Calculated properties

Experiment gives PdS (P42/m) a formation enthalpy of -0.389 eV/atom. With WC, we obtain for vysotskite (PdS) (remark: doubtful: it includes the strain energy of another functional's geometry) an E_form of -0.43 eV/atom.

Calculations on Ba2SrAlO (P4/mmm) (on the lattice of Ba2SrInO) with BLYP yield a calculated bandgap of 0.00 eV.

With HISS, we obtain for In4MgLiSr6 (C2/m, no. 12) (ε = -1.5% along [100], all other strain components zero) a calculated bandgap of 0.00 eV.

With GGA-PBEsol, we obtain for Mn2Fe3Co5 (P4/mmm) (at 3 GPa) a cell volume per atom of 10.1 Å³/atom.

In experiments on unstrained Si (phase not stated), the hole mass is 0.16 m_e (lowest hole mass). With r²SCAN, we obtain for hexagonal diamond Si (P63/mmc) (+2.25% shear strain between [0001] and [1-100]) a hole effective mass (harmonic mean over directions) of 0.260 m0, an energy relative to the unstrained structure of 1.706 meV per atom and a shear component of the stress tensor of 1.205 GPa.

Calculations on NbMn2Ga (Fm-3m) (on the lattice of MoMn2Ga) with GGA-PBEsol yield a near-Fermi-level density of states (DOS, window half-width ≈ 0.2 eV) of 0.731 states/eV per atom, a Fermi-surface average of vF of 2.358 10⁵ m/s, a spin polarization around the Fermi energy of -90.25 %, a modulus of rigidity (Hill average) of 114.2 GPa, an E_VRH of 299.2 GPa and a single-crystal elastic constant C11 of 368.4 GPa.

Calculations on Sn2KCsAs2 (P3m1, no. 156) with r²SCAN yield a cell volume per atom of 33.9 Å³/atom.

With PET-OMat-S+D3(BJ) (machine-learned potential), we obtain for C3Se8 (P-1, no. 2) a minimum optical phonon frequency ω_min at the Γ point (imaginary modes negative) of 27.79 1/cm.

With GGA-PBEsol, we obtain for AuCuSr2O4 (C2/m, no. 12) a minimum optical phonon frequency ω_min at the Γ point (imaginary modes negative) of 61.58 1/cm.

With r²SCAN, we obtain for RuCaC (P4/nmm, no. 129) a near-Fermi-level density of states (DOS, window half-width ≈ 0.2 eV) of 0.421 states/eV per atom.

Calculations on Sn2ZnNiU2 (P-6m2, no. 187) (biaxially strained by +3% in the (0001) plane) with r²SCAN yield a calculated bandgap of 0.00 eV.

Calculations on ordered WSe1.2Te0.8 (P-3m1, no. 164) (keeping the Pt5Se6Te4 lattice) with HSE06 yield a calculated bandgap of 0.00 eV.

With GGA-PBEsol, we obtain for Fe2As2O7 (P21/c, no. 14) a near-Fermi-level density of states (DOS, window half-width ≈ 0.4 eV) of 0.442 states/eV per atom, a spin polarization around the Fermi energy of -96.33 % and a maximum spin magnetic moment on a single atom of 3.502 μ_B.

With r²SCAN+D3(BJ), we obtain for NaHSe (Ama2, no. 40) (remark: doubtful: it relaxed to a cell whose proportions differ from the given one's by over 8%) an absorption edge at α = 10 μm⁻¹ of 4.651 eV, a reflectance (589 nm) of 10.11 %, a n(589 nm) of 1.932, an absorption index k at 589 nm of 0.000, a n(193 nm) of 2.258 and an absorption index k at 193 nm of 1.138.

With TPSS, we obtain for HfZr2PdNi3Sb4 (Pm) (+1.6% biaxial strain in the (001) plane) a near-Fermi-level density of states (DOS, window half-width ≈ 0.4 eV) of 0.493 states/eV per atom.

With rev-vdW-DF2, we obtain for Ag2TeCl6 (R-3, no. 148) (biaxially strained by +1% in the (11-20) plane) a cell volume per atom of 25.6 Å³/atom.

Calculations on Co2Y4Mg3 (P2/m, no. 10) with r²SCAN yield a calculated bandgap of 0.00 eV.

Calculations on In2Au2Cu (P-3m1, no. 164) with MACE-MPA-0 (machine-learned potential) yield a cell volume per atom of 20.5 Å³/atom.

Calculations on Zn5Cd2S7 (R3m, no. 160) with optB88-vdW (remark: doubtful: it includes the strain energy of another functional's geometry) yield an E_form of -0.90 eV/atom.

With rev-vdW-DF2, we obtain for ordered GeSe0.25S0.75 (P1, no. 1) a cell volume per atom of 24.1 Å³/atom.

With r²SCAN, we obtain for Ni3VTi2 (R-3m, no. 166) (ε = +2% along [1-100], all other strain components zero) a near-Fermi-level density of states (DOS, window half-width ≈ 0.2 eV) of 1.294 states/eV per atom, an energy relative to the unstrained structure of 4.679 meV per atom and a uniaxial stress (tension positive) of 5.796 GPa.

Experimentally, CdGeAs2 (I-42d) has a band gap of 0.57 eV. With SCAN0, we obtain for chalcopyrite CdGeAs2 (I-42d, no. 122) a calculated bandgap of 1.29 eV.

With r²SCAN, we obtain for Al3CuNb2 (R-3m, no. 166) an E_form of -0.49 eV/atom.

Calculations on Al3Se2S (P3m1) with rev-vdW-DF2 yield a modulus of rigidity (Hill average) of 19.10 GPa, an E_VRH of 47.69 GPa, a single-crystal elastic constant C11 of 97.66 GPa, a single-crystal elastic constant C12 of 25.91 GPa and a single-crystal elastic constant C13 of 10.29 GPa.